formula; symmetry; case; experiment; theory; remark; result
RuPt7; Fm-3m; -; -; r2SCAN; -; density of states within about 0.2 eV of the Fermi level 1.535 states/eV per atom
ScCuSn; P63mc; -; -; WC; -; calculated band gap 0.00 eV
Zr3TaC2N2; R-3m; -3% equibiaxial strain in (0001); -; PBEsol; -; "density of states within about 0.2 eV of the Fermi level 0.291 states/eV per atom; energy relative to the unstrained cell 36.89 meV/atom; mean in-plane stress, positive in tension -17.21 GPa"
HfAuIn; F-43m; -; -; r2SCAN; -; volume 22.2 Å³/atom
KCdCl2Br; P4/mmm; -; -; r2SCAN; -; volume 29.6 Å³/atom
NiCoAl; Cmcm; -; -; PBEsol; -; bulk modulus 189 GPa
TaZrC2; P-6; -; -; SOGGA; -; density of states within about 0.4 eV of the Fermi level 0.629 states/eV per atom
alpha-TeO2; P41212; +2.4% uniaxial strain along [100], other dimensions held; unstrained TeO2 (alpha-TeO2 (paratellurite), P41212): smallest direct gap 3.79 eV (powder, diffuse reflectance spectroscopy); HSE12s+SOC; -; calculated smallest direct gap 4.181 eV
marcasite-type RuSb2; -; -; formation enthalpy -50.39 kJ/mol (powder, high-temperature direct synthesis calorimetry); HSE06; -; formation energy -0.44 eV/atom
Ca2Pd3Ga; R-3m; -; -; PBEsol; -; formation energy -0.79 eV/atom
Rb3AgMg4Sb4; I4mm; -; -; HSE06; -; mean electron effective mass 0.22 m_e
Sc3NiCu2; Cmmm; +3% equibiaxial strain in (001); -; r2SCAN; -; lowest optical phonon at the zone centre (negative if imaginary) 32.42 cm⁻¹
Co2TaSi2; I4/mmm; -; -; r2SCAN; -; volume 12.4 Å³/atom
In2B3AsBi4; R3m; -; -; PBEsol; -; volume 23.8 Å³/atom
CaPbSeO6; P312; -; -; SOGGA11; -; mean electron effective mass 0.58 m_e
BaGaSi; P-6m2; -; -; r2SCAN; -; "density 4.868 g/cm³; mean distance to the nearest neighbour 2.815 Å; lattice constant a 4.233 Å; lattice constant c 5.169 Å; mean distance from the Ga site to its 3 nearest neighbours 2.444 Å"
Pt; -; -; electron–phonon coupling constant 0.6 (empirical, from tunnelling, Tc and specific heat); r2SCAN; -; "electron-phonon coupling constant λ 0.680; electrons' mean free path at 300 K 5.104 nm"
SrV2PdS8; P-3; -; -; PBEsol; doubtful; static dielectric constant 29.1
Na2NiZnO4; P2/m; uniaxial ε_[100] = +2.4%, ε_⊥ = 0; -; r2SCAN; without LO-TO splitting; highest zone-center phonon frequency 558 cm-1
Ba3V2O8; R-3m; -1% equibiaxial strain in (0001); unstrained Ba3V2O8 (R-3m): volume 15.79 Å³/atom (diffraction); PBEsol; -; volume 15.3 Å³/atom
CsSnTeS2; P1; -; -; PET-OMat-S+D3(BJ) (machine-learned potential); -; volume 35.1 Å³/atom
Ba3GeO5; P-43m; -; -; rigid-ion Morse (force field); -; volume 19.9 Å³/atom
Ba4H4At3I; I4mm; -; -; PBEsol; -; "elastic constant C13 18.60 GPa; elastic constant C33 31.28 GPa; elastic constant C44 18.08 GPa; Poisson's ratio (Hill average) 0.251; longitudinal speed of sound in a polycrystal 2.765 km/s; transverse speed of sound in a polycrystal 1.594 km/s"
Mo2PtAg; Pmm2; -; -; PBEsol; -; bulk modulus 250 GPa
C54 TiSi2; -; +1% equibiaxial strain in (010); unstrained TiSi2 (Fddd): band gap 0 eV (a metal, no gap); HSE06; -; calculated band gap 0.00 eV
SrZn2InGa; I4mm; -; -; r2SCAN-L; -; density of states within about 0.2 eV of the Fermi level 0.343 states/eV per atom
InGa3AlAs5; Imm2; -; -; PBEsol; -; "longitudinal speed of sound in a polycrystal 4.806 km/s; transverse speed of sound in a polycrystal 2.735 km/s; elastic Debye temperature 314.9 K"
Ga2CS; I-42d; -; -; r2SCAN; doubtful: two programs disagree under PBEsol; volume 15.8 Å³/atom
GeTi2SiSb2; P-4m2; -; -; optB86b-vdW; -; formation energy -0.47 eV/atom
W5Mo; P4/mmm; on the lattice of Nb5Mo; -; r2SCAN+SOC; -; density of states within about 0.2 eV of the Fermi level 0.445 states/eV per atom
Ga3BP4; P-4m2; +0.75% equibiaxial strain in (001); -; PBEsol; -; lowest optical phonon at the zone centre (negative if imaginary) 87.14 cm⁻¹
TaTi2Ru3; P4/mmm; -; -; r2SCAN; -; density of states within about 0.2 eV of the Fermi level 0.539 states/eV per atom